Calculated properties

G0W0 and the Bethe-Salpeter equation, for the lowest exciton, which may be dark or indirect predicts that ceria (CeO2) (Fm-3m) (on the r2SCAN structure) (remark: estimated for the indirect exciton, with the direct one at 2.91 eV) has a calculated Eg^opt of 2.80 eV. As measured, CeO2 (Fm-3m) has a band gap of 3.2 eV (bulk). G0W0 and the Wannier-Mott model, for the lowest exciton, which may be dark or indirect predicts that orthorhombic GeSe (on the r2SCAN+rVV10 structure) (remark: with the binding by the Wannier–Mott model) has a calculated Eg^opt of 1.50 eV. In experiments on GeSe (Pnma), the band gap is 1.16 eV (orthorhombic). G0W0 and the Wannier-Mott model, for the lowest exciton, which may be dark or indirect gives ThOSe (P4/nmm) (on the r2SCAN structure) (remark: with the binding by the Wannier–Mott model) a calculated Eg^opt of 1.92 eV. Measurements on it find a band gap of 1.65 eV (single crystal, single-crystal optical absorption). G0W0 and the Wannier-Mott model, for the lowest exciton, which may be dark or indirect predicts that pyrite FeS₂ (Pa3̄) (on the r2SCAN structure) (remark: with the binding by the Wannier–Mott model) has a calculated Eg^opt of 0.99 eV. G0W0 and the Bethe-Salpeter equation, for the lowest exciton, which may be dark or indirect predicts that bromargyrite (AgBr) (on the r2SCAN structure) (remark: estimated for the indirect exciton, with the direct one at 3.93 eV) has a calculated Eg^opt of 2.42 eV. Experimentally, AgBr (Fm-3m) has a band gap of 2.7 eV (rock-salt). G0W0 and the Bethe-Salpeter equation, for the lowest exciton, which may be dark or indirect gives H₂O₇Ti₃ (C2/m) (on the r2SCAN+rVV10 structure) a calculated Eg^opt of 3.91 eV. Measurements on H2O7Ti3 (layered trititanate, C2/m) find a band gap of 3.65 eV (nanostructure, UV-vis diffuse reflectance). G0W0 and the Bethe-Salpeter equation, for the lowest exciton, which may be dark or indirect gives sulvanite Cu₃S₄V (on the r2SCAN structure) (remark: estimated for the indirect exciton, with the direct one at 1.86 eV) a calculated Eg^opt of 1.59 eV. Experiment gives it a band gap of 1.55 eV (powder, optical spectroscopy). G0W0 and the Wannier-Mott model, for the lowest exciton, which may be dark or indirect gives Ag8SnSe6 (Pmn21) (on the r2SCAN structure) (remark: it relaxed far from the starting structure; with the binding by the Wannier–Mott model) a calculated Eg^opt of 0.89 eV. As measured, it has an optical gap of 0.83 eV (β', 295 K, absorption edge). G0W0 and the Bethe-Salpeter equation, for the lowest exciton, which may be dark or indirect predicts that crocoite (CrO₄Pb) (on the r2SCAN structure) (remark: estimated for the indirect exciton, with the direct one at 2.58 eV) has a calculated Eg^opt of 2.52 eV. In the lab, it shows a band gap of 2.3 eV. G0W0 and the Bethe-Salpeter equation, for the lowest exciton, which may be dark or indirect predicts that BrLaO (P4/nmm) (on the r2SCAN structure) has a calculated Eg^opt of 5.80 eV. As measured, it has a band gap of 5.35 eV (powder, diffuse reflectance). G0W0 and the Wannier-Mott model, for the lowest exciton, which may be dark or indirect gives CdCu₂S₄Si (Pmn2₁) (on the r2SCAN structure) (remark: with the binding by the Wannier–Mott model) a calculated Eg^opt of 2.30 eV. Measurements on it find a band gap of 2.45 eV (orthorhombic). G0W0 and the Wannier-Mott model, for the lowest exciton, which may be dark or indirect gives chalcopyrite AlCuS₂ (I4̄2d) (on the r2SCAN structure) (remark: with the binding by the Wannier–Mott model) a calculated Eg^opt of 3.24 eV. When it is measured, the band gap is 3.5 eV (chalcopyrite). G0W0 and the Bethe-Salpeter equation, for the lowest exciton, which may be dark or indirect gives perovskite CoHoO₃ (on the r2SCAN+U structure) (remark: 4f levels left out) a calculated Eg^opt of 1.14 eV.